First-principles data

When rhombohedral InAl3P2As2 (R3m, No. 160) is calculated with r2SCAN, the cell parameter a is 4.017 Å, the cell length c is 39.36 Å, the calculated density is 3.691 g/cc and the average nearest-neighbor distance is 2.413 Å.

We ran r2SCAN on triclinic CuAg3Zn2Si2S8 (P1, No. 1) and found that its cell parameter a is 6.362 Å, its b-axis lattice constant is 6.842 Å, its cell length c is 7.352 Å, its calculated density is 4.310 g/cc, its average nearest-neighbor distance is 2.236 Å and its shortest S–neighbor distance in the first coordination shell is 2.110 Å.

When MoNi3 (Pmmn) is calculated with r2SCAN, the cell parameter a is 4.198 Å, the b-axis lattice constant is 4.977 Å, the cell length c is 4.419 Å, the calculated density is 9.785 g/cc, the average nearest-neighbor distance is 2.482 Å and the shortest Ni–neighbor distance in the first coordination shell is 2.474 Å. In the lab, it shows a = 5.06 Å (oP8, on the paper's own axes).

We ran r2SCAN+D3(BJ) on SbCl5 (P21/c) (at 4 GPa) and found that its cell parameter a is 9.072 Å, its b-axis lattice constant is 11.06 Å, its cell length c is 11.53 Å, its calculated density is 3.621 g/cc, its average nearest-neighbor distance is 2.349 Å and its shortest Cl–neighbor distance in the first coordination shell is 2.300 Å.

We ran r2SCAN on rhombohedral InScZnO4 (R3m, No. 160) and found that its cell parameter a is 3.412 Å, its cell length c is 26.45 Å, its calculated density is 5.402 g/cc, its average nearest-neighbor distance is 2.034 Å, its shortest Zn–neighbor distance in the first coordination shell is 1.973 Å and its maximum first-shell bond length around zinc is 2.040 Å.

We ran r2SCAN on trigonal Ru7Rh2Ni (P3m1, No. 156) ((0001) biaxial strain, ε = -1.5%) and found that its cell parameter a is 2.656 Å, its cell length c is 21.32 Å, its calculated density is 12.40 g/cc, its average nearest-neighbor distance is 2.603 Å, its shortest Rh–neighbor distance in the first coordination shell is 2.586 Å and its maximum first-shell bond length around rhodium is 2.688 Å.

When Si2GeC3 (Cm) (-0.8% biaxial strain in the (100) plane) is calculated with r2SCAN, the cell parameter a is 31.24 Å, the b-axis lattice constant is 3.103 Å, the cell length c is 5.372 Å, the calculated density is 4.268 g/cc, the average nearest-neighbor distance is 1.890 Å and the shortest Ge–neighbor distance in the first coordination shell is 1.924 Å.

When monoclinic Ti2NbVO8 (P2/m, No. 10) ((001) biaxial strain, ε = +1.5%) is calculated with r2SCAN, the cell parameter a is 4.710 Å, the b-axis lattice constant is 3.039 Å, the cell length c is 9.162 Å, the calculated density is 4.654 g/cc, the average nearest-neighbor distance is 1.931 Å and the shortest V–neighbor distance in the first coordination shell is 2.005 Å.

When rhombohedral tantalum(IV) selenide (TaSe2) (R-3m, No. 166) ((0001) biaxial strain, ε = +1.6%) is calculated with r2SCAN+D3(BJ), the cell parameter a is 3.537 Å, the cell length c is 19.09 Å, the calculated density is 8.160 g/cc, the average nearest-neighbor distance is 2.601 Å, the shortest Se–neighbor distance in the first coordination shell is 2.601 Å and the maximum first-shell bond length around selenium is 2.601 Å. In the lab, unstrained TaSe2 (3R, R-3m) shows a = 3.428, c = 19.1 Å (phase reported at Ta excess x 0.03-0.25). In the lab, unstrained TaSe2 (CdCl2 type, R-3m) shows a density of 8.593 g/cm³ (powder, X-ray density).

When monoclinic C5FeO5 (C2/c, No. 15) (P = 1.5 GPa) is calculated with HSE06+D3, the cell parameter a is 11.32 Å, the b-axis lattice constant is 6.512 Å, the cell length c is 8.920 Å, the calculated density is 2.084 g/cc, the average nearest-neighbor distance is 1.201 Å and the shortest Fe–neighbor distance in the first coordination shell is 1.775 Å. When C5FeO5 (C2/c) is measured, a = 11.71, b = 6.8, c = 9.28 Å (X-ray diffraction, on the paper's own axes).

We ran HSE06 on tetragonal Cs2NiBrCl5 (I4mm, No. 107) and found that its cell parameter a is 7.465 Å, its cell length c is 10.26 Å, its calculated density is 3.379 g/cc, its average nearest-neighbor distance is 2.568 Å, its shortest Br–neighbor distance in the first coordination shell is 2.377 Å and its maximum first-shell bond length around bromine is 2.377 Å.

When monoclinic Zr2I4BrCl (Pm, No. 6) (P = 3 GPa) is calculated with r2SCAN+D3(BJ), the cell parameter a is 6.759 Å, the b-axis lattice constant is 6.291 Å, the cell length c is 6.720 Å, the calculated density is 5.331 g/cc, the average nearest-neighbor distance is 2.726 Å and the shortest I–neighbor distance in the first coordination shell is 2.855 Å.

We ran r2SCAN+D3(BJ) on A7 elemental phosphorus (R-3m, No. 166) ((0001) biaxial strain, ε = -3%) and found that its cell parameter a is 3.336 Å, its cell length c is 9.285 Å, its calculated density is 3.448 g/cc, its average nearest-neighbor distance is 2.255 Å, its shortest P–neighbor distance in the first coordination shell is 2.255 Å and its maximum first-shell bond length around phosphorus is 2.255 Å. As measured, unstrained P (white (cubic), I-43m) has a density of 1.82 g/cm³.

When trigonal Ge8SiC7 (P3m1, No. 156) is calculated with r2SCAN+rVV10, the cell parameter a is 2.922 Å, the cell length c is 29.50 Å, the calculated density is 5.277 g/cc, the average nearest-neighbor distance is 1.891 Å, the shortest Si–neighbor distance in the first coordination shell is 1.831 Å and the maximum first-shell bond length around silicon is 1.831 Å.

When orthorhombic NbCu3Al8 (C222, No. 21) (P = 12 GPa) is calculated with r2SCAN, the cell parameter a is 5.041 Å, the b-axis lattice constant is 8.643 Å, the cell length c is 7.911 Å, the calculated density is 4.812 g/cc, the average nearest-neighbor distance is 2.481 Å and the mean distance d_avg of the 10 nearest atoms from the Nb site is 2.560 Å.

When hexagonal Ni3Sb (P63/mmc, No. 194) (P = 15 GPa) is calculated with r2SCAN, the cell parameter a is 5.114 Å, the cell length c is 4.145 Å, the calculated density is 10.54 g/cc, the average nearest-neighbor distance is 2.508 Å, the shortest Sb–neighbor distance in the first coordination shell is 2.557 Å and the maximum first-shell bond length around antimony is 2.566 Å.

We ran r2SCAN on orthorhombic VNb2TaSi4 (Pmmm, No. 47) (P = 12 GPa) and found that its cell parameter a is 3.413 Å, its b-axis lattice constant is 4.427 Å, its cell length c is 7.457 Å, its calculated density is 7.813 g/cc and its average nearest-neighbor distance is 2.509 Å.

When monoclinic C7H12Cl6N6O6 (C2, No. 5) is calculated with r2SCAN+D3(BJ) (remark: doubtful), the cell parameter a is 17.31 Å. In the lab, C7H12Cl6N6O6 (C2) shows a = 17.865, b = 8.465, c = 6.117 Å (single crystal, 295 K, single-crystal X-ray diffraction, on the paper's own axes).

When orthorhombic Sr2Au3Ag4 (Fmmm, No. 69) (+1.5% [001] uniaxial strain) is calculated with r2SCAN, the cell parameter a is 5.544 Å, the b-axis lattice constant is 9.660 Å, the cell length c is 14.69 Å, the calculated density is 10.11 g/cc, the average nearest-neighbor distance is 2.883 Å and the shortest Sr–neighbor distance in the first coordination shell is 3.268 Å.

When trigonal Ti3MoAl2 (P-3m1, No. 164) (+0.75% [0001] uniaxial strain) is calculated with r2SCAN, the cell parameter a is 4.472 Å, the cell length c is 5.553 Å, the calculated density is 5.068 g/cc, the average nearest-neighbor distance is 2.706 Å, the shortest Ti–neighbor distance in the first coordination shell is 2.675 Å and the maximum first-shell bond length around titanium is 3.235 Å.

We ran r2SCAN+D3(BJ) on C9H9ClO3 (P21) (at 1 GPa) and found that its cell parameter a is 6.001 Å, its b-axis lattice constant is 6.725 Å, its calculated density is 1.638 g/cc, its average nearest-neighbor distance is 1.160 Å, its shortest H–neighbor distance in the first coordination shell is 1.013 Å and its maximum first-shell bond length around hydrogen is 1.091 Å. In the lab, C9H9ClO3 (P21) shows a = 6.377, b = 6.972, c = 10.514 Å (122 K, on the paper's own axes).

We ran PBEsol on VAu4 (C2/m) (-0.8% biaxial strain in the (001) plane) and found that its cell parameter a is 8.996 Å, its b-axis lattice constant is 3.943 Å, its cell length c is 6.412 Å, its calculated density is 17.12 g/cc, its average nearest-neighbor distance is 2.787 Å and its shortest V–neighbor distance in the first coordination shell is 2.798 Å.

We ran PBEsol on cubic CsMnC3N3 (Fm-3m, No. 225) and found that its cell parameter a is 9.963 Å, its calculated density is 3.572 g/cc, its average nearest-neighbor distance is 1.573 Å, its shortest N–neighbor distance in the first coordination shell is 1.187 Å and its maximum first-shell bond length around nitrogen is 1.187 Å.

When orthorhombic dialuminium titanium pentaoxide (Al2TiO5) (Pnnm, No. 58) (P = 10 GPa) is calculated with r2SCAN, the cell parameter a is 7.648 Å, the b-axis lattice constant is 8.036 Å, the cell length c is 5.737 Å, the calculated density is 3.425 g/cc, the average nearest-neighbor distance is 1.801 Å and the shortest Ti–neighbor distance in the first coordination shell is 1.765 Å. Experiment gives Al2TiO5 (Cmcm) at ambient pressure a density of 3.73 g/cm³ (298 K).